DFT results

| Formula | Space group | System | Functional | Remark | Result | lab value |
|---|---|---|---|---|---|---|
| ZrSnS4 | - | 2D form | optB88-vdW | - | ionization energy 6.64 eV | - |
| 1T-titanium diselenide | #164 | at 4 gigapascals | GFN1-xTB (tight binding) | doubtful: it relaxed to a cell whose proportions differ from the given one's by over 8%; without LO-TO splitting | top optical phonon 272 cm-1 | - |
| titanium monosilicide | #65 | (100)-plane biaxial strain: +2.4%, cell clamped out of plane | WC | - | computed band gap 0.00 eV | unstrained TiSi (Pnma): band gap = 0 eV (metallic, no gap) |
| GaAlNP | #187 | - | RPBE | - | computed band gap 0.00 eV | - |
| Mn5Pd5B2 | #82 | - | PBE | - | volume 12.9 Å³/atom | - |
| CuBiO2 | P3m1 | - | PBE+U+D3(BJ) | doubtful | mean electron mass 5.41 m_e | - |
| 4H-zinc sulfide | #186 | relaxed from P63mc polymorph 2 | WC | - | energy relative to the P63mc (form 1) structure -0.95 meV/atom | - |
| GaY2N3 | #156 | - | LDA | doubtful: it includes the strain energy of another functional's geometry | energy of formation -1.28 eV/atom | - |
| MAX-phase Mo2GaC | - | (0001)-plane biaxial strain: +2.4%, cell clamped out of plane | r2SCAN+rVV10 | - | computed band gap 0.00 eV | unstrained Mo2GaC (MAX phase, P63/mmc): band gap = 0 eV (a metal, no gap) |
| NaLiFe2F6 | #38 | [001] axis strained uniaxially by -2% | PBEsol | - | volume 10.6 Å³/atom | - |
| In4PAs2Sb | Cm | - | PBE | - | lowest optical phonon at the zone centre (negative if imaginary) 37.02 cm⁻¹ | - |
| SiC | P3m1 | +2.4% biaxial strain in the (10-10) plane | PBEsol | - | volume 10.7 Å³/atom | unstrained SiC (R3m): volume = 10.33 Å³/atom (diffraction) |